First-principles data

At the GGA-PBEsol level, In2AlN2Sb (space group I-4m2) shows a heat of formation of -0.29 eV per atom.

According to r²SCAN, ZrVC₂ (space group R3m) has a heat of formation of -0.16 eV per atom.

According to GGA-PBEsol, ordered Sc₀.₅In₀.₅N (space group R-3m) has a heat of formation of -0.97 eV per atom.

At the r²SCAN level, ordered Zr₀.₅Ti₀.₅N (space group P-6m2) shows a heat of formation of -1.80 eV per atom.

According to r²SCAN, PtCu₂Al (space group P-3m1) has a heat of formation of -0.17 eV per atom.

At the optB88-vdW level, VMoC (space group R3m) (remark: doubtful: it includes the strain energy of another functional's geometry) shows a heat of formation of -0.26 eV per atom.

According to PET-MAD-S 1.6 (machine-learned potential), TaMo₃ (space group Cmmm) has a heat of formation of -0.05 eV per atom.

At the LDA level, LiAlTe2 (space group I-42d) shows a heat of formation of -0.68 eV per atom.

At the rev-vdW-DF2 level, boron nitride (space group P-6m2) (input structure in space group P-6m2) shows a heat of formation of -1.35 eV per atom. Experiment gives BN (phase not stated) a formation enthalpy of -1.318 eV/atom (298 K).

According to GGA-PBE, In₄SbN₃ (space group P-43m) (remark: doubtful: it includes the strain energy of another functional's geometry) has a heat of formation of 0.28 eV per atom.

At the GGA-PBE level, Hf2Li (space group I4/mmm) shows a heat of formation of 0.14 eV per atom.

According to GGA-PBEsol, tantalum trialuminide (space group P4/mmm) has a heat of formation of -0.11 eV per atom. When TaAl3 (I4/mmm) is measured, the formation enthalpy is -95.3 kJ/mol, or -0.247 eV/atom (298 K, Knudsen effusion mass spectrometry).

At the GGA-PBEsol level, BaAlGeH (space group P3m1) shows a heat of formation of -0.57 eV per atom.

According to PET-MAD-S 1.6+D3(BJ) (machine-learned potential), Mg₃STe₂ (space group I-4m2) has a heat of formation of -1.24 eV per atom.

At the PET-OMat-S (machine-learned potential) level, Ta₃Ru₂Al (space group P4/mmm) shows a heat of formation of -0.25 eV per atom.

At the GGA-PBE level, copper indium sulfide (space group R-3m) shows a heat of formation of -0.40 eV per atom. In experiments on CuInS2 (I-42d), the formation enthalpy is -221.7 kJ/mol.

According to LDA, Mg6Bi3As (space group Cm) (remark: doubtful: it includes the strain energy of another functional's geometry) has a heat of formation of -0.33 eV per atom.

According to GGA-PBE, VSe (space group P63/mmc) (remark: not the ground state) has a heat of formation of -0.50 eV per atom.

According to GGA-PBEsol, GaB₃As₄ (space group P-43m) has a heat of formation of 0.07 eV per atom.

According to LDA, half-Heusler ZrCoSb (space group F-43m) has a heat of formation of -0.87 eV per atom.

At the optB88-vdW level, perovskite Ti₃AlC shows a heat of formation of -0.65 eV per atom.

According to PET-OMat-S (machine-learned potential), WSi₂C₃ (space group P3m1) has a heat of formation of 0.11 eV per atom.

At the GGA-PBEsol level, ZrTa₂B₆ (space group R-3m) shows a heat of formation of -0.85 eV per atom.

According to GGA-PBE, HfNbGe₂ (space group P4/mmm) has a heat of formation of -0.33 eV per atom.